Calculated properties

| crystal | symmetry | case | functional | result | experimental value |
|---|---|---|---|---|---|
| hexagonal Rh₂PbBi | P6̄m2 | - | DFT-r2SCAN | shear modulus G 47 GPa; modulus of elasticity 125 GPa | - |
| C5H4OS2 | P21 | - | revPBE+D3 | V/N 12.2 A^3/atom | - |
| monoclinic BaSi₃P₂S₄ | C2 | pair: P S | PET-MAD scaled to r2SCAN+rVV10, in a cluster expansion on structures that the potential relaxed and DFT didn't | degree of antisite disorder at T = 1000 K from an ML-potential cluster expansion rescaled to DFT 0.0 %; DFT-scaled ordering energy (ML potential cluster expansion) 218 meV per atom | - |
| orthorhombic TaIrB₂ | Pnma | - | DFT-PBE | net magnetization 0.00 μB per atom | - |
| alpha-NaMnO₂ | C2/m | - | DFT-PBEsol | maximum magnetic moment on an individual atom 3.01 μ_B; net magnetization 0.00 T; magnetic energy difference ΔE = E_other − E_FM (lowest-energy other order) -139 meV per magnetic atom | ordered moment = 2.92 μB (for Mn) |
| monoclinic Mg₂ZnMn₃O₈ | C2/m | - | DFT-r2SCAN | mass per unit volume 4.56 g/cm^3; cohesive energy 4.92 eV per atom | - |
| triclinic AgAuF₉ | P1 | - | DFT-PBE | net magnetization 0.00 μB per atom | - |
| monoclinic KTiSi₂O₆ | C2/c | - | r2SCAN+U | net magnetization 0.00 μB per atom | - |
| monoclinic Mn₃B₁₀ | C2/m | non-spin-polarized | DFT-r2SCAN | V/N 7.3 A^3/atom | - |
| CuMnF6 | I4/mmm | - | DFT-r2SCAN | V/N 13.6 A^3/atom | - |
| tetragonal RbBF₄ | I4₁/amd | - | DFT-HSE06 | calculated bandgap energy 10.22 eV | - |
| rhombohedral CsICl₂ | R3̄m | - | diffusion Monte Carlo on cohesion (with LDA's fixed nodes) | diffusion Monte Carlo cohesive energy 2.49 eV per atom | - |
| rhombohedral Ca₂PCl | R3̄m | - | HSE06 under pressure (with r2SCAN's cells and pressures) | HSE06 bandgap deformation potential dE_g/dlnV 3.35 eV; change in the lowest direct HSE06 energy gap per unit volumetric strain -0.87 eV | - |
| TlFeF4 | C2/c | transition: Néel | r2SCAN+U fit to orders, Monte Carlo | Néel temperature from energy mapping 150 K | - |
| K2NiP2 | Cmcm | - | DFT-PBE | mass per unit volume 2.51 g/cm^3; decomposition energy (negative if stable) 206 meV per atom; cohesive energy 2.97 eV per atom; N(E_F) 0.46 per eV per atom | - |
| YCo4 | I4/mmm | - | DFT-r2SCAN | mass per unit volume 7.28 g/cm^3; decomposition energy (negative if stable) 57 meV per atom; cohesive energy 4.66 eV per atom; N(E_F) 0.66 per eV per atom | - |